MoTiTe4 (space group P-3m1), on the lattice of HfTiTe4 | r2SCAN | DOS within ~0.2 eV of E<sub>F</sub> 0.507 states/eV per atom
HfO<sub>2</sub> (space group Pca2<sub>1</sub>, orthorhombic) | PBEsol | volume 11 Å^3/atom; vs experiment: HfO2 (P21/c): volume = 11.53 Å³/atom (diffraction)
NiFe (space group C2/m, monoclinic), under biaxial strain of -0.75% in the (100) plane | PET-OMat-S (machine-learned potential) | volume 11 Å^3/atom; vs experiment: unstrained NiFe (P4/mmm): volume = 11.49 Å³/atom (diffraction)
YSc<sub>6</sub>InN<sub>8</sub> (space group C2/m, monoclinic) | AM05 | hole effective mass m<sub>h</sub>* harmonically averaged over directions 0.379 m₀